Calculated properties

Compound  Space group  Method  Result  experimental value
rhombohedral bismuth ferrite  -  HSE  C33 142 GPa; C44 28.5 GPa; C66 55.7 GPa  C44 40 GPa (by acoustic pump-probe spectroscopy, on a single crystal)
manganese molybdenum oxide Mn2Mo3O8  P6_3mc, hexagonal  r²SCAN0  calculated direct gap Eg^dir 3.70 eV  -
wurtzite copper hydride  -  HSE  enthalpy of formation 0.05 eV per atom  formation enthalpy 5.1 kcal/mol (298 K)
layered LiCoO2  R-3m  GGA-PBEsol  calculated direct gap Eg^dir 1.03 eV  -
lithium calcium osmium oxide LiCa3OsO6  R-3c, rhombohedral  vdW-DF2  mean atomic volume 13.0 A^3/atom  volume 12.17 Å³/atom (290 K, diffraction)
Na2MoO4  Fd-3m  r²SCAN+D3  calculated direct gap Eg^dir 4.89 eV  optical gap 4.57 eV (absorption edge from [F(R)hv]^2 plot, UV-Vis diffuse reflectance)
CoB  Pnma  optB86b-vdW  spin moment per Co atom 0.00 Bohr magnetons  -
Cu2CdSiS4  Pmn21  r²SCAN+D3  enthalpy of formation -0.64 eV per atom  -
vacancy-ordered double perovskite Rb2TeBr6  Fm-3m  B3LYP  mean atomic volume 39.7 A^3/atom  -
hexagonal La2O3  P-3m1  r²SCAN+D4  bulk modulus 124 GPa  bulk modulus 113 GPa (A-type hexagonal)
C15b Ni5Zr  -  B3LYP  mean atomic volume 12.9 A^3/atom  -
rubidium tetrachlorocuprate  Cmce, orthorhombic  AM05  lattice constant a 15.650 Å; unit-cell edge length b 7.221 Å; unit-cell edge length c 7.223 Å  a = 15.54 Å (295 K, neutron powder diffraction, on the paper's own axes)